r2SCAN meta-GGA gives CaP4 in P2_1/c, No. 14 a compression modulus of 53 GPa.
r2SCAN meta-GGA gives Ir2AlSb3Te2 in Pc, No. 7 a formation enthalpy of -0.4 eV per atom.
r2SCAN meta-GGA predicts that BeAl4S7 in Cc has a compression modulus of 46 GPa.
r2SCAN+rVV10 predicts that NaNbSe2 in P6_3/mmc, No. 194 has a formation enthalpy of -1.2 eV per atom.
HSE06 hybrid DFT predicts that In5Ta5O4(CN2)F20 in Cm, No. 8 has a volume of 21 A^3/atom.
r2SCAN meta-GGA predicts that RbB2AsO6 in R-3 has a formation enthalpy of -2.1 eV per atom.
r2SCAN+rVV10 predicts that AuMo3Te3 in P6_3/m, No. 176 has a compression modulus of 53 GPa.
HSE06 hybrid DFT gives Ba3BiN in R-3m, No. 166 a calculated band gap E_g of 1.4 eV.
r2SCAN+rVV10 predicts that InPb2Bi in P-6m2, No. 187 has a volume of 29 A^3/atom.
r2SCAN meta-GGA predicts that Ir4Si3As (11-1) in Pm, No. 6 has a γ_surf of 1.9 J/m2.
r2SCAN+rVV10 gives CdTeO3 in Pbca, No. 61 (temperature: 300) a c-axis phonon thermal conductivity κ_ph at T = 300 K (Boltzmann transport equation, r²SCAN meta-GGA) of 1.39 W/m-K.
r2SCAN meta-GGA predicts that LuAu3Ga2O6 in P6_3/mcm, No. 193 has a net magnetization of 0.0 Bohr magnetons per atom.
r2SCAN meta-GGA gives MnCuSb in F-43m a maximum on-site magnetic moment of 4.20 μ_B, a magnetisation μ_0M of 0.00 T, a magnitude of the spin polarization at the Fermi level of 0.00 % and a magnetic energy difference ΔE = E_other − E_FM (lowest-energy other order) of -47 meV per magnetic atom. Experiment gives it an ordered moment of 3.95 μB (cubic half-Heusler, for Mn).
r2SCAN+rVV10 predicts that LiYCd2Te4 in P3m1, No. 156 has a theoretical density of 5.22 g/cm^3, a decomposition energy (negative if stable) of 40 meV/atom and a cohesive energy (E_coh) of 3.31 eV per atom.
r2SCAN, quasi-harmonic to first order gives Ca2AlO4 in I4/mmm, No. 139 a mean linear thermal expansion coefficient at 300 K from r2SCAN of 13.1 ×10⁻⁶ K⁻¹, a mean α_L (r²SCAN, 300–1000 K) of 14.7 ×10⁻⁶ K⁻¹, a Grüneisen γ (300 K, r²SCAN) of 1.84 and a r2SCAN thermal pressure coefficient at 300 K of 5.39 MPa/K.
r2SCAN meta-GGA predicts that Sr2PtAs2 (110) in Immm, No. 71 has a γ_surf of 0.6 J/m2.